Al2NP [R3m] by DFT (PBEsol) → lowest optical-branch frequency at the BZ center (negative for an imaginary mode) 146.9 cm^-1
Ag2HgSiTe4(100) surface [I-42m], 9.4 Å thick by DFT (PBEsol) → conduction band minimum below the vacuum level 4.79 eV
In3Ni2(10-10) surface [P-3m1], 7.5 Å thick by DFT (PBEsol) → vacuum work function 4.40 eV
Au2GeNa2Pb [Cm], point defect V(Na)⁰ (site 2 of 2), 24-atom supercell, referenced to the pure elements by PET-OMAD-S (machine-learned potential) → E_f 1.33 eV
BeSnAs2 [R3m] by DFT-LDA → ΔE_f -0.10 eV atom⁻¹
GaIn2P2Sb(11-20) surface [P3m1], 4.3 Å thick by WC → ionization energy 5.29 eV
Hf2Se6Zr [R-3], freestanding sheet, 2 layers thick by WC → ionization energy 5.46 eV
GeLaSn [I-4m2] by DFT-LDA → calculated E_g 0.00 eV
L10 NiPd [P4/mmm] by EAM (force field) → shear modulus (VRH average) 49.43 GPa, Hill Young's modulus E_H 134.1 GPa, C11 227.1 GPa, C12 94.85 GPa, C13 140.9 GPa, C33 188.5 GPa
SSb2SeTe [R3m], point defect V(Se)⁰, 35-atom supercell, referenced to the pure elements by DFT-LDA → E_f 1.66 eV
NiSi [Pmmn] by rSCAN → electronic density of states near the Fermi level (within about 0.2 eV) 0.268 states/eV per atom, average v_F 5.932 10⁵ m/s
Cd3S2Te [P3m1], point defect O(i)⁰, -3% biaxial strain in the (0001) plane of the ordered structure, 24-atom supercell, referenced to the pure elements by DFT-LDA → E_f 0.72 eV
InTe [R3m] by r2SCAN meta-GGA → conduction-band effective mass 0.24 m₀ [expt.: InTe (tetragonal, I4/mcm): electron mass 0.09 m_e]
S2Se4Sn3, freestanding sheet by PBE0@PBE → conduction band minimum below the vacuum level 4.70 eV
C40 Si2V [P6422] by WC → electronic density of states near the Fermi level (within about 0.2 eV) 0.586 states/eV per atom
Cd2ZnSe3 [I-4m2], (100) surface, 6.4 Å film by HSE06@PBE → calculated E_g 2.29 eV [expt.: bulk Cd2ZnSe3 (alloy, P63mc): band gap 1.99 eV (295 K, photoluminescence)]